crystal	space group	system	method	remark	highest optical phonon frequency at Γ [cm⁻¹]	experiment
MnNi3S4	P-43m	-2.25% biaxial strain parallel to (110), zero out-of-plane strain	DFT (r2SCAN)	without LO-TO splitting	446	-
baddeleyite-type TaNO	-	-	DFT-PBEsol	without LO-TO splitting	829	highest zone-centre phonon 835 cm⁻¹ (powder, Raman at ambient conditions)